HfZr₃O₈ in I4̄2m; r2SCAN; compression modulus: 190 GPa
FeO in C2/c; r2SCAN+U; m_net per magnetic atom (spins free to rotate): 0.00 Bohr magnetons
Sr₃SiO₅ in I4/mcm; r2SCAN; formation energy from the elements: -3.21 eV/atom
NaCuTiS₃ in Pnma; r2SCAN; ρ_calc: 3.47 g/cm^3; decomposition energy (negative if stable): -22 meV per atom; atomization energy per atom: 4.33 eV/atom
SiBCNH₃Cl₅(001) slab in P2₁/m; r2SCAN; surface energy: 0.04 J m-2
V₂WO₆ in P4₂/mnm; r2SCAN+U; net magnetization: 0.00 μ_B/atom
Cu₂CdGeTe₃Se in Cm; r2SCAN; cell volume per atom: 27.2 Å^3/atom
BiCuOSe in P4/nmm; r2SCAN; compression modulus: 86 GPa; vs measured: bulk modulus 83 GPa (powder, synchrotron XRD in diamond anvil cell)
Sb₂OSe₂(100) slab in C2/m; r2SCAN+rVV10; ionisation energy: 5.27 eV
ZrGe2O6 in P-31m; r2SCAN; G: 126 GPa; Young's modulus: 321 GPa
Co₂P₅O₁₆ in P2/c; r2SCAN+U; formation energy from the elements: -2.03 eV/atom
CaAg₂GeSe₄ in P4̄2m; r2SCAN; ρ_calc: 4.81 g/cm^3; decomposition energy (negative if stable): 111 meV per atom; atomization energy per atom: 3.38 eV/atom
GeSe in Cmcm; r2SCAN+rVV10; computed electronic band gap: 0.00 eV; vs measured: GeSe (orthorhombic distorted rocksalt, Pnma): band gap 1.1 eV
ZrCl4 in P2/c, (32-1) surface; r2SCAN+rVV10; surface energy: 0.17 J m-2
SrMoF₆ in C2/m; r2SCAN+U (remark: the magnetic order is undecided); net magnetization: 0.00 μ_B/atom
Ca₄ZrN₄ in P1̄; r2SCAN; G: 44 GPa; Young's modulus: 113 GPa
Ca₂NiAlO₅ in Ima2; r2SCAN; net magnetization: 0.11 μ_B/atom
SrCa(CO₃)₂ in Pmc2₁; r2SCAN+rVV10; cell volume per atom: 12.1 Å^3/atom; vs measured: volume 12.24 Å³/atom (diffraction)
Mg₃ZnS₄ in P4̄3m; r2SCAN; cell volume per atom: 21.9 Å^3/atom
β-AgGaO₂; r2SCAN+rVV10; net magnetization: 0.00 μ_B/atom
Y₁₂Co₆Ga in Im3̄; r2SCAN; compression modulus: 52 GPa
zircon-type GdVO₄; r2SCAN+U; ρ_calc: 5.48 g/cm^3; decomposition energy (negative if stable): -205 meV per atom; vs measured: density 5.48 g/cm³ (zircon, single crystal)
TiTaN in P3m1; r2SCAN+DMFT at 600 K, paramagnetic; mass renormalisation factor within DMFT: 1.07; DMFT local moment μ_loc (instantaneous): 1.468 Bohr magnetons; PM-state E_gap (DMFT): 0.0 eV
Na₂H₄Te₂O₇ in P1̄; r2SCAN; cell volume per atom: 13.0 Å^3/atom